DFT results

crystal, space group, system, lab value, method, remark, work function [eV]
Ni3Te2Se4, "C2/m, no. 12", "(110)-oriented surface, 14.4 Å film", -, DFT (LDA), -, 5.25
CaLa2Ni2, "Cmmm, no. 65", "(100)-oriented surface, 6.2 Å film", -, HISS, -, 2.77
Ba2IrO6, "Fm-3m, no. 225", "(110)-oriented surface, 11.4 Å film", -, DFT-HSE06, -, 5.45
CoAl3, "P4_2/mnm, no. 136", "(100)-oriented surface, 9.3 Å film", -, DFT-r2SCAN, -, 4.30
NiAu2, -, "(001)-oriented film, about 13 Å thick, with Pd for the outermost Au", -, DFT (LDA), -, 5.11
RhPdBi4, "P4/mmm, no. 123", "(101)-oriented surface, 7.7 Å film", -, DFT-PBEsol, -, 4.22
Pd2Al, "Pnma, no. 62", "(001)-oriented surface, 7.8 Å film", -, DFT-HSE06, -, 4.43
WSi, -, "(101)-oriented film, about 11 Å thick, with Ge for the outermost Si", -, DFT-r2SCAN, -, 4.62
La3In2Ge, -, "(10-10)-oriented film, about 9 Å thick (on the ordered crystal's own axes), with Ga for the outermost In", -, AM05, -, 2.32
D024 TiPt3, P63/mmc, "(0001) surface, 11.2 Å film", "TiPt3 (Pm-3m): work function 5.02 eV (single crystal, (111) face, ultraviolet photoelectron spectroscopy)", optB88-vdW, -, 5.52
Sc3Ru2Pt, -, "(101) film, about 12 Å thick ({310} on the underlying cubic axes), with Fe for the outermost Ru", -, DFT-HSE06, -, 3.19
Y2IrSi2, C2/m, "(010) surface, 6.3 Å film", -, DFT-PBEsol, -, 3.81
NpFe2Si2, "I4/mmm, no. 139", "(100)-oriented surface, 7.8 Å film", -, N12, doubtful, 3.99
MnCoAlB2, Amm2, "(010) surface, 8.7 Å film", -, DFT-r2SCAN, -, 4.86
HfPo, P63/mmc, "(11-20) surface, 3.7 Å film", -, DFT-PBEsol, -, 3.68
FrAlGe, "P4/nmm, no. 129", "(101)-oriented surface, 7.9 Å film", -, DFT-HSE06, -, 1.78
YTi2Co3, "P4/mmm, no. 123", "(110)-oriented surface, 4.2 Å film", -, DFT-r2SCAN, -, 3.52
TiCo5, "Cmmm, no. 65", "(100)-oriented surface, 7.0 Å film", -, DFT-r2SCAN, doubtful, 4.18
Fe3As, "P6_3/mmc, no. 194", "(10-10)-oriented surface, 13.0 Å film", -, DFT-PBEsol, -, 4.61
AsSeCl, -, "neutral antisite selenium on the chlorine sublattice in a sheet, 36-atom cell", -, WC, doubtful, 5.76
Ga-III, I4/mmm, "(110) surface, 9.9 Å film", Ga (Cmce): work function 4.19 eV, DFT (LDA), -, 4.57
Y4CN, "Imma, no. 74", "(110)-oriented surface, 10.0 Å film", -, DFT (LDA), -, 2.18
Ag4Cu, -, "(001)-oriented film, about 9 Å thick ({111} on the underlying cubic axes), with Li for the outermost Ag", -, WC, -, 3.16
AgInSn2, "P4/mmm, no. 123", "(110)-oriented surface, 11.7 Å film", -, r²SCAN+SOC, -, 4.19